DFT results

hexagonal CaAuSb (P6<sub>3</sub>mc, hexagonal)
functional: DFT (r2SCAN)
average volume per atom: 25.1 Å^3/atom
observed: CaAuSb (P63/mmc): volume = 23.85 Å³/atom (diffraction)

orthorhombic K<sub>3</sub>InP<sub>2</sub> (Ibam, orthorhombic)
functional: DFT (r2SCAN)
average volume per atom: 31.6 Å^3/atom

rhombohedral antimony telluride (R-3m, rhombohedral)
functional: DFT-PBE
average volume per atom: 34.4 Å^3/atom
observed: volume = 31.24 Å³/atom (diffraction)

rhombohedral LiPbF<sub>3</sub> (R-3, rhombohedral)
functional: rev-vdW-DF2
average volume per atom: 13.9 Å^3/atom

tetragonal LiAlSi<sub>3</sub>O<sub>8</sub> (P-4, tetragonal)
functional: DFT (r2SCAN)
average volume per atom: 12.6 Å^3/atom

GaSBr (P63)
functional: DFT-PBE
average volume per atom: 37.0 Å^3/atom

CoFeO2(OH)2 (P21/c)
functional: r2SCAN+U
average volume per atom: 7.6 Å^3/atom

tetragonal lead bismuth oxyiodide (I4mm, tetragonal)
functional: r2SCAN+rVV10
average volume per atom: 22.1 Å^3/atom

Na2Fe5O8 (C2)
functional: DFT (r2SCAN)
average volume per atom: 13.4 Å^3/atom

rhombohedral vanadium(III) fluoride (R-3c, rhombohedral)
functional: HSE06+D3
average volume per atom: 12.4 Å^3/atom
observed: volume = 12.95 Å³/atom (diffraction)

monoclinic lead hydroxide (Cc, monoclinic)
functional: r2SCAN+rVV10
average volume per atom: 11.7 Å^3/atom

trigonal MgAg<sub>3</sub>Al<sub>2</sub> (P-3m1, trigonal), spin-unpolarized
functional: DFT (r2SCAN)
average volume per atom: 16.6 Å^3/atom

tetragonal Mn<sub>6</sub>PtAu<sub>2</sub> (I4/mmm, tetragonal)
functional: DFT (r2SCAN)
average volume per atom: 15.3 Å^3/atom

rhombohedral sodium indate (R-3m, rhombohedral)
functional: DFT-PBE
average volume per atom: 12.9 Å^3/atom

rhombohedral LaAcNi<sub>2</sub>O<sub>6</sub> (R32, rhombohedral)
functional: DFT (r2SCAN)
average volume per atom: 11.6 Å^3/atom

cubic Mg<sub>2</sub>HfO<sub>4</sub> (Fd-3m, cubic)
functional: r2SCAN+U
average volume per atom: 11.4 Å^3/atom